Calculated properties

FeB-type ZrSi (110)
functional: r²SCAN
surface formation energy: 1.84 J m⁻²

Cs15AgCa16I16Br32 (#8)
functional: r²SCAN0
average volume per atom: 39.4 A^3/atom

GdZr6VO16 (#1)
functional: r²SCAN
heat of formation: -3.54 eV atom⁻¹

Sm6ReO12 (#148)
functional: r²SCAN
remark: 4f moments left out; the magnetic order is undecided
maximum local magnetic moment: 0.46 μ_B
magnetisation μ_0M: 0.04 T
E(lowest non-FM order) − E(FM): 0.0 meV per magnetic atom

CsBa6TiRu4O18 (#164)
functional: HSE06
computed bandgap: 0.00 eV

CuFeS2 (#26)
functional: HSE06
computed direct gap E_g^dir: 1.61 eV
experimental value: CuFeS2 (I-42d): smallest direct gap = 0.76 eV (film, spectroscopic ellipsometry)

BaCuInS3 (#63), elements: metals
functional: r²SCAN+rVV10
minimum anti-site pair energy: 1.15 eV

YbHf7O6N6 (Pa-3)
functional: r²SCAN
calculated density: 10.38 g/cm3
formation energy with respect to competing phases: 40 meV per atom
atomisation energy per atom: 7.36 eV atom⁻¹

BaCu2Si (Pmmn), (001) surface
functional: r²SCAN
surface formation energy: 0.70 J m⁻²

BaCaSi (#62)
functional: DD-RSH-CAM with spin-orbit coupling
computed bandgap: 0.58 eV

Ga5Al3GeO14 (#1)
functional: DD-r²SCANH with spin-orbit coupling
computed bandgap: 6.64 eV

TlPSeS2 (010) (#71)
functional: r²SCAN+rVV10
surface formation energy: 0.27 J m⁻²